Calculated properties

crystal	space group	case	theory	result	experiment
Mg2CdHgTe4	P3m1, trigonal	-	DFT-PBEsol	calculated lowest direct band-gap energy E_dir 0.568 eV	-
GaTaO4	Cmmm, orthorhombic	+1% uniaxial strain along [100]	DFT-HSE06	calculated lowest direct band-gap energy E_dir 3.520 eV	-
MgBi2O6	P42/mnm, tetragonal	+2% uniaxial strain along [001]	DFT-HSE06	calculated lowest direct band-gap energy E_dir 0.904 eV	unstrained MgBi2O6 (P42/mnm): optical gap 1.61 eV (diffuse reflectance)
LiBeAs	P4/nmm	-1.5% biaxial strain in the (100) plane	HSE06@PBE	calculated lowest direct band-gap energy E_dir 1.831 eV	-
half-Heusler TiPtGe	F-43m	+1.5% uniaxial strain along [110], other dimensions held	evGW@r2SCAN	calculated lowest direct band-gap energy E_dir 2.312 eV	-
BaMn2Bi2	I4/mmm	at 0.5 GPa	DFT-HSE06	calculated lowest direct band-gap energy E_dir 0.950 eV; largest local spin magnetic moment μ_spin 4.379 Bohr magnetons	BaMn2Bi2 (I4/mmm): ordered moment 3.83 μB (for Mn, at 4 K, by neutron diffraction, on a single crystal)
Sc2SSe2	Immm	-	DFT-HSE06	calculated lowest direct band-gap energy E_dir 1.915 eV	-
Rb2KIrO6	Fm-3m	-	DFT (LDA)	calculated lowest direct band-gap energy E_dir 0.380 eV	-
Hg2Mg2Se3Te	P-4m2, tetragonal	-0.8% biaxial strain in the (100) plane	DFT-HSE06	calculated lowest direct band-gap energy E_dir 0.972 eV; strain energy per atom 0.855 meV/atom; direction-averaged in-plane stress σip (positive for tension) -0.586 GPa	-
SrPbHf2O6	Imm2, orthorhombic	-	r2SCANh	calculated lowest direct band-gap energy E_dir 4.865 eV	-
delafossite ScCuO2	R-3m	-	DFT-HSE06	calculated lowest direct band-gap energy E_dir 3.797 eV	optical gap 3.88 eV (3-layer polytype, powder, UV-vis absorption spectra)
NaN3	R-3m	-	QSGW	calculated lowest direct band-gap energy E_dir 8.665 eV	-
Sr3ZnN2O	P4/mmm, tetragonal	-	DFT-HSE06	calculated lowest direct band-gap energy E_dir 1.908 eV	-
Rb2Cs2OBr2	I4/mmm, tetragonal	-	DFT-r2SCAN	calculated lowest direct band-gap energy E_dir 0.682 eV	-
β-cristobalite SiO2	I-42d	-2% uniaxial strain along [110]	DFT-PBEsol	calculated lowest direct band-gap energy E_dir 5.819 eV	unstrained SiO2 (P42/mnm): optical gap 8.75 eV (single crystal, 290 K, optical absorption threshold)
CsInBr3	Imm2, orthorhombic	-1.5% biaxial strain in the (001) plane	DFT-HSE06	calculated lowest direct band-gap energy E_dir 3.597 eV	-